Computed values

HSE06@PBE gives wurtzite cadmium(II) telluride in P6₃mc (+1.6% biaxial strain in the (0001) plane, other dimensions held) a theoretical smallest direct gap of 1.445 eV. In the lab, CdTe (P63mc) shows a band gap of 1.47 eV (film, UV-Vis absorption).

PBE0 gives indium(II) telluride (InTe) in P6̄m2 (+0.75% biaxial strain in the (0001) plane) a theoretical smallest direct gap of 1.305 eV. In the lab, unstrained InTe (I4/mcm) shows a band gap of 0.22 eV (polycrystal, optical absorption).